orthorhombic tin(II) sulfide (SnS) in Pmn2$_{1}$, orthorhombic by r²SCAN+rVV10 => net magnetic moment μ 0.00 μB per atom
monoclinic RaCaI$_{4}$ in P2/c, monoclinic by HSEsol => net magnetic moment μ 0.00 μB per atom
trigonal Mg$_{2}$NbNi$_{3}$Sb$_{3}$ in P3m1, trigonal by GGA-PBE => net magnetic moment μ 0.00 μB per atom
orthorhombic lead palladium oxide (PbPdO$_{2}$) in Imma, orthorhombic by HSE06+D3 => net magnetic moment μ 0.00 μB per atom
tetragonal ZrBeSi in I4$_{1}$md, tetragonal by r²SCAN => net magnetic moment μ 0.00 μB per atom
AuCu3-type LuPt$_{3}$ by GGA-PBE => net magnetic moment μ 0.00 μB per atom
tetragonal Al$_{2}$VO$_{4}$ in P4$_{1}$22, tetragonal by r²SCAN => net magnetic moment μ 0.00 μB per atom
orthorhombic MgNiP in Pnma, orthorhombic by GGA-PBE => net magnetic moment μ 0.00 μB per atom
MnTeO2F4 in P-1 by r²SCAN+U => net magnetic moment μ 0.00 μB per atom
NiMn2VO6 in R-3 by r²SCAN+rVV10 (remark: the magnetic order is undecided) => net magnetic moment μ 0.50 μB per atom
tetragonal LiAlVF$_{6}$ in P4$_{2}$nm, tetragonal by r²SCAN+U (remark: the magnetic order is undecided) => net magnetic moment μ 0.00 μB per atom
orthorhombic KCdAlSb$_{2}$ in Cmme, orthorhombic by r²SCAN+rVV10 => net magnetic moment μ 0.00 μB per atom
monoclinic sodium cyanamide (Na$_{2}$CN$_{2}$) in C2/m, monoclinic by r²SCAN => net magnetic moment μ 0.00 μB per atom
tetragonal Li$_{2}$CrTi$_{2}$OF$_{14}$ in I4$_{1}$/a, tetragonal by r²SCAN+rVV10 => net magnetic moment μ 0.00 μB per atom
triclinic zirconium dichloride (ZrCl$_{2}$) in P-1, triclinic by r²SCAN+rVV10 => net magnetic moment μ 0.00 μB per atom
orthorhombic LFP (LiFePO$_{4}$) in Cmcm, orthorhombic by GGA-PBE => net magnetic moment μ 0.00 μB per atom [measured: LiFePO4 (orthorhombic olivine, Pnma): saturation moment per atom = 0.6286 μB (single crystal, in a saturating field, 5 K, pulsed-field magnetization)]
cubic magnesium selenide (MgSe) in P4$_{3}$32, cubic by r²SCAN+rVV10 => net magnetic moment μ 0.00 μB per atom
tetragonal Fe$_{2}$NiP in I-4, tetragonal by r²SCAN => net magnetic moment μ 1.23 μB per atom
Sr3As2 in P-3m1 by GGA-PBE => net magnetic moment μ 0.00 μB per atom
monoclinic TiMoAs$_{2}$ in P2$_{1}$/m, monoclinic by r²SCAN => net magnetic moment μ 0.00 μB per atom
CPNCl2 in P21 by r²SCAN+D4 => net magnetic moment μ 0.00 μB per atom
tetragonal Cs$_{2}$PbCrCl$_{6}$ in P4/mnc, tetragonal by r²SCAN+U+rVV10 => net magnetic moment μ 0.00 μB per atom
tetragonal Ba$_{2}$Mn$_{3}$FeGe$_{4}$ in P4$_{2}$/nnm, tetragonal by r²SCAN => net magnetic moment μ 0.00 μB per atom
tetragonal Ba$_{3}$RhH$_{5}$ in I4/mcm, tetragonal by r²SCAN => net magnetic moment μ 0.00 μB per atom